We ran SCAN on rhombohedral Cd4ZnSTe4 (R3m, #160) (biaxial ε_∥ = -1.5%, (11-20) plane) and found that its calculated E_g is 0.61 eV.
When BeO2 (Pa-3) is calculated with hybrid DFT (HSE06), the calculated E_g is 6.77 eV.
We ran hybrid DFT (HSE06) on rhombohedral Be3Zn2Se2Te3 (R3m, #160) and found that its calculated E_g is 1.99 eV.
When wurtzite Si0.5Ge0.5 (P6_3mc, #186) ([11-20], [0001] shear strain component = +3.6%) is calculated with RS-DDH, the calculated E_g is 0.75 eV. Experimentally, Si0.5Ge0.5 (alloy, amorphous) has an optical gap of 1.45 eV (film, hydrogenated a-Si,Ge:H, about 50 at.% Ge, glow discharge, Tauc plot).
When monoclinic La2Rh2Au (P2/m, #10) is calculated with HISS, the calculated E_g is 0.00 eV.
When tetragonal GaAl2As2Bi (I-4m2, #119) (with the lattice vectors of GaAl2As2Sb) is calculated with M06, the calculated E_g is 1.60 eV.
We ran MS2 on V6Cr3Mo (Amm2) and found that its calculated E_g is 0.00 eV.
We ran mBEEF on KNaTl2Cl4 (P2/m) (on the lattice of KNaTl2Br4) and found that its calculated E_g is 4.08 eV.
We ran optB88-vdW on tetragonal Pd5Sn7 (I4mm, #107) (uniaxially strained by -4.5% along [100]) and found that its calculated E_g is 0.00 eV.
We ran r2SCAN+SOC on β-PtI2 and found that its calculated E_g is 1.30 eV.
We ran GW (G₀W₀@r2SCAN) on Mg2GeZnO4 (Pmm2) and found that its calculated E_g is 2.76 eV.
When orthorhombic Cd3STe2 (Imm2, #44) is calculated with evGW0@r2SCAN, the calculated E_g is 1.59 eV.
When In2AlGaTe2Se2 (P1) is calculated with r2SCANh, the calculated E_g is 1.18 eV.
We ran hybrid DFT (HSE06) on hexagonal YZrNi4Ga2 (P-6m2, #187) and found that its calculated E_g is 0.00 eV.
We ran HISS on tetragonal SrAl2S4 (I422, #97) and found that its calculated E_g is 5.44 eV.
We ran hybrid DFT (HSE06) on rhombohedral Zn4SSe2Te (R3m, #160) and found that its calculated E_g is 1.31 eV.
When hexagonal Ti2AgPdGa2 (P-6m2, #187) is calculated with DFT (r2SCAN), the calculated E_g is 0.00 eV.
We ran optB86b-vdW on H2HgNCl (Pmma) and found that its calculated E_g is 2.54 eV.
We ran hybrid DFT (HSE06) on rhombohedral Pb3Hg2SSe4 (R3m, #160) (with the lattice vectors of Cd3Hg2SSe4) and found that its calculated E_g is 0.42 eV.
We ran DD-RSH-CAM on post-perovskite MgGeO3 (biaxial ε_∥ = +1%, (010) plane) and found that its calculated E_g is 6.23 eV. In the lab, unstrained MgGeO3 (Pbca) shows an optical gap of 5.68 eV (polycrystal, 295 K, diffuse reflectance).
When delafossite YCuO2 (R-3m, #166) is calculated with DFT-PBEsol, the calculated E_g is 2.60 eV. In the lab, YCuO2 (phase not stated) shows an optical gap of 3.5 eV.
When NaGeSb (P63mc) (+2% biaxial strain in the (0001) plane, other dimensions held) is calculated with vdW-DF3-opt2, the calculated E_g is 0.00 eV.
When triclinic K2InBiIBr5 (P1, #1) is calculated with DFT (r2SCAN), the calculated E_g is 1.89 eV.
We ran HSEsol+SOC on orthorhombic BaAsF (Cmcm, #63) (biaxial ε_∥ = -1%, (001) plane) and found that its calculated E_g is 0.00 eV.